First-principles data

Pt2Nb3Ti4 [P-3m1, No. 164], (0001) surface plane, 8.4 Å film / HSE06 / calculated electronic band gap 0.00 eV
WMo2Si6 [Fmmm], (001) surface, 6.8 Å film / HSE12+SOC / calculated electronic band gap 0.00 eV
Al3RhIr2Hf3 [P-62m, No. 189], (10-10) surface plane, 12.4 Å film / HSE06 / calculated electronic band gap 0.00 eV
CrCoAs2 [Pmn21, No. 31] / HSEsol / calculated electronic band gap 0.00 eV
NbZr2CN2 [I4/mmm, No. 139] / HSE06 / calculated electronic band gap 0.00 eV
Mg2SrAs2 [P-3m1, No. 164], (11-20) surface plane, 17.6 Å film / vdW-DF-cx / calculated electronic band gap 1.41 eV
Ni6Sc2Si, (100) thin film, about 8 Å thick (on the ordered crystal's own axes) / HSE06 / calculated electronic band gap 0.00 eV
ZrTi3N2 [Amm2], (010) surface, 3.5 Å film / r2SCAN / calculated electronic band gap 0.00 eV
Co6Ti5Sc [Immm, No. 71], (001) surface plane, 18.9 Å film / r2SCAN (remark: doubtful) / calculated electronic band gap 0.00 eV
ZnVO3 [Pnma], (100) surface, 7.7 Å film / HSE06 (remark: doubtful) / calculated electronic band gap 1.02 eV
ZrHfGe2O8 [Imm2, No. 44] / HSE06 / calculated electronic band gap 3.89 eV
GaZn2Y3, (110) thin film, about 8 Å thick, with In for the outermost Ga / HSEsol / calculated electronic band gap 0.00 eV
RhNb5 [P2/m, No. 10] / PBEsol / calculated electronic band gap 0.00 eV
RuNb2 [I4/mmm, No. 139], (001) surface plane, 19.1 Å film / HSE06 / calculated electronic band gap 0.00 eV
Au2Sr2Sb [Immm, No. 71], (100) surface plane, 11.4 Å film / HSE06 / calculated electronic band gap 0.00 eV
Sn2VSe6 [R-3, No. 148], two-dimensional (2D) nanosheet, 1 layer / HSE06+D3(BJ) (remark: not the ground state; doubtful) / calculated electronic band gap 0.00 eV
Cd4Mg2Se2S3Te [Cm, No. 8] / HSE06 / calculated electronic band gap 1.82 eV
WMoSrS6 [C2, No. 5] / mBEEF / calculated electronic band gap 0.68 eV
SnBr2 [P63/m], (10-11) surface, 8.1 Å film / HSE12s / calculated electronic band gap 3.62 eV; vs experiment: bulk SnBr2 (Pnma): band gap = 3.4 eV
MoV6, (100) thin film, about 9 Å thick ({332} on the underlying cubic axes) / HSE06 / calculated electronic band gap 0.00 eV
Ru2EuAs2 [I4/mmm, No. 139], (101) surface plane, 11.6 Å film / PBEsol / calculated electronic band gap 0.00 eV
SnI2O6F2 [P21], sheet, 2 layers / optB88-vdW / calculated electronic band gap 3.25 eV; vs experiment: bulk SnI2O6F2 (P21): band gap = 4.08 eV
Ti2CAs [R-3m, No. 166] / r2SCAN+SOC / calculated electronic band gap 0.00 eV
Ca2PN3 [Cmce] / HSE06 / calculated electronic band gap 3.89 eV